Calculated properties

As measured, Na2Ga2GeS6 (Fdd2) has a band gap of 3.1 eV. We ran revTPSS on Na2Ga2GeS6 [Fdd2] and found that its calculated electronic band gap is 3.0 eV. We ran RPBE on klockmannite cupric selenide [P6_3/mmc] and found that its calculated electronic band gap is 0.0 eV.